Calculated properties

compound	symmetry	case	functional	remark	result	experiment
Sc-Cu-In compound ScCuIn	P6$_{3}$/mmc	-	HSEsol	-	mean atomic volume 18.4 Å³/atom	-
CsAlSi	P63/mmc	-	vdW-DF	-	mean atomic volume 34.4 Å³/atom	-
InBr	Fm-3m	-	HSE06	without LO-TO splitting	ω$_{max}$(Γ) 42 1/cm	-
sodium gold oxide (Na$_{3}$AuO)	Pm$\bar{3}$m	+1% isotropic strain within the (001) plane	PBEsol+D3(BJ)	-	E$_{strain}$ 0.996 meV per atom; mean in-plane stress (negative in compression) 0.909 GPa	-
Ga$_{5}$AlP$_{4}$As$_{2}$	P3m1	-	r2SCAN	-	formation enthalpy -0.35 eV atom⁻¹	-
Rb$_{2}$HfBr$_{4}$I$_{2}$	C2/m	uniaxially strained by +2.4% along [010]	HSE06	-	calculated E$_{gap}$ 3.80 eV	-
Rb2HgSiSe4	I-42m	on the lattice of K2HgSiSe4	r2SCAN	-	calculated lowest direct band-gap energy E$_{dir}$ 2.328 eV	-
Ga4Sn2TeS	I-4	-	PET-MAD-S 1.6 (machine-learned potential)	-	formation enthalpy -0.18 eV atom⁻¹	-
BGa$_{3}$Al$_{4}$N$_{8}$	P3m1	-	PET-MAD-S 1.6 (machine-learned potential)	-	G$_{Hill}$ 79.17 GPa; Hill Young's modulus E$_{H}$ 210.3 GPa; elastic stiffness c11 297.9 GPa; elastic stiffness c12 195.6 GPa; elastic stiffness c13 107.3 GPa; elastic stiffness c33 423.4 GPa	-
MgZn$_{5}$S$_{5}$Se	Cm	-	LDA	-	calculated E$_{gap}$ 1.81 eV	-
Pt-Cu-Ga compound Pt$_{2}$CuGa$_{2}$	P$\bar{3}$m1	-	SCAN	doubtful: it includes the strain energy of another functional's geometry	formation enthalpy -0.57 eV atom⁻¹	-
Au-Rh compound AuRh	P$\bar{6}$m2	at the lattice parameters of IrRh	r2SCAN	without LO-TO splitting	ω$_{max}$(Γ) 273 1/cm	-
elpasolite Cs$_{2}$NaInBr$_{6}$	-	-	r2SCAN	-	formation enthalpy -1.75 eV atom⁻¹	-
rock-salt SrO	Fm-3m	-	PBEsol	-	average κ$_{L}$ at 300 K 12.17 W m-1 K-1; average lattice thermal conductivity of the isotopically pure crystal at 300 K 12.21 W m-1 K-1	thermal conductivity 12 W/(m K) (300 K)
HfSn2PtS8	C2/m	-	r2SCAN	-	calculated E$_{gap}$ 0.91 eV	-
zirconium cobalt silicide (Zr$_{2}$CoSi$_{2}$)	C2/m	uniaxially strained by -0.8% along [010]	PBEsol	-	DOS near E$_{F}$ (about ±0.2 eV) 0.708 states/eV per atom; E$_{strain}$ 0.630 meV per atom; σ (uniaxial, tension positive) -1.486 GPa	-
Sn$_{4}$S$_{6}$TeSe	Cm	-	optB86b-vdW	doubtful: it includes the strain energy of another functional's geometry	energy of mixing ΔE$_{mix}$ (reference states: Sn$_{2}$S$_{3}$Se and Sn$_{2}$S$_{3}$Te, both in space group C2/m) 2.094 meV per atom	-
lutetium oxide (LuO$_{2}$)	C2/m	-	PBEsol	-	mean atomic volume 11.9 Å³/atom	-
RbSc2Br7	Cmmm	-	PBEsol	-	calculated lowest direct band-gap energy E$_{dir}$ 1.830 eV	-
iron(III) niobate (FeNbO$_{4}$)	Pnc2	at the lattice parameters of ScNbO$_{4}$	Hartree-Fock	-	minimum optical phonon frequency ω$_{min}$ at the Γ point (imaginary modes negative) 126.5 1/cm	-
copper germanide (Cu$_{2}$Ge)	Fm$\bar{3}$m	-	PET-MAD-S 1.6 (machine-learned potential)	without LO-TO splitting	ω$_{max}$(Γ) 226 1/cm	-
CrAsSiO	P4/nmm	-	CHGNet 0.3.0 (machine-learned potential)	doubtful: it relaxed to a cell whose proportions differ from the given one's by over 8%; without LO-TO splitting	ω$_{max}$(Γ) 489 1/cm	-
BiSnSbTe4	R3m	-	optPBE-vdW	-	conduction-band effective mass 0.13 mₑ	-
thallium tantalum telluride (Tl$_{3}$TaTe$_{4}$)	I$\bar{4}$3m	-	PBEsol	without LO-TO splitting	ω$_{max}$(Γ) 219 1/cm	-